* WTiC2 in R-3m, neutral Ti vacancy, 28-atom cell, from the pure elements: DFT-PBE defect formation energy 4.70 eV
* ordered GeS$_{1.4}$Se$_{0.6}$ in P3m1, chlorine on the sulfur site (Cl$_{S}$) (site 6 of 7), Cl doping level: 14.3%: PBE+D3(BJ) lattice constant a 3.487 Å, lattice constant c 29.43 Å, mean distance from the doped site to its 3 nearest neighbours 2.655 Å, change in volume per atom 2.087 %
* (10$\bar{1}$1) A-type lanthanum(III) oxide surface, 8.9 Å slab: WC (remark: doubtful: it includes the strain energy of another functional's geometry) surface energy 1.15 J/m²
* BiInSb$_2$Te$_6$ in Cm, isolated sheet, 2 layers thick: PBE+D3(BJ) mean distance to the nearest neighbour 3.002 Å, height between the outermost atoms 17.39 Å, mean spacing of the layers 9.988 Å
* 1T-iron diiodide, isolated sheet, 2 layers thick: rVV10 cleavage energy 0.31 J/m²
* KTlTiF$_6$ in P3m1: SevenNet-0 (machine-learned potential) transverse speed of sound in a polycrystal 1.342 km/s, elastic Debye temperature 175.8 K
* YSc$_2$InN$_4$ in P4mm: DFT-PBE lattice constant a 3.304 Å, lattice constant c 9.395 Å
* ordered Al$_{1.5}$Ga$_{0.5}$O$_3$ in R3, zinc on the gallium site (Zn$_{Ga}$), on 1 of 4 sublattice sites: DFT-PBE net spin moment of the cell 1 μB, largest spin moment on one atom 0.114 μB
* rosiaite-type calcium metaantimonate, nitrogen on the oxygen site (N$_{O}$), N doping level: 2.08%: DFT (LDA) net spin moment of the cell 1 μB, largest spin moment on one atom 0.759 μB
* (100) disilver selenide surface in Cmcm, 6.8 Å slab: LAK electron affinity 3.99 eV
* ordered CdS$_{0.5}$Se$_{0.5}$ in P$\bar{4}$m2, phosphorus on the selenium site (P$_{Se}$), on 1 of 8 sublattice sites: DFT (r2SCAN) substitution energy 2.43 eV
* (010) α-HGaO$_2$ surface, 4.5 Å slab: HSE06@PBE theoretical smallest direct gap 4.658 eV [measured: HGaO2 (Pnma): band gap 4.9 eV (nanostructure, UV-vis absorption)]
* Fe in Fm-3m, Cu substituting for Fe, 1 in 27: MS2 (remark: doubtful) density of states within about 0.4 eV of the Fermi level 1.474 states/eV per atom
* NiAs-type AuSn, neutral gold monovacancy (V$_{Au}$), 32-atom supercell: r2SCAN+rVV10 density of states within about 0.4 eV of the Fermi level 0.338 states/eV per atom
* Ru2CoNi3Al6 in Cmmm, (010) surface, 18.7 Å film: DFT-PBEsol work function 4.79 eV
* NiAgCu$_2$ in I$\bar{4}$m2: PET-OMat-S (machine-learned potential) shear modulus (Hill average) 43.59 GPa, Young's modulus (Hill average) 118.6 GPa, elastic constant C11 169.4 GPa, elastic constant C12 128.5 GPa, elastic constant C13 125.9 GPa, elastic constant C33 174.7 GPa